O2 Ti1 (Fmm2) by r2SCAN meta-GGA → shear modulus μ 66 GPa, Young's modulus E 179 GPa; vs experiment: O2 Ti1 (P42/mnm): shear modulus 111.6 GPa (Hill average of measured elastic constants); O2 Ti1 (phase not stated): Young's modulus 287 GPa (single crystal)
Ag2 Hg2 S2 Se3 Si1 (Cc) by r2SCAN meta-GGA → heat of formation -0.3 eV/atom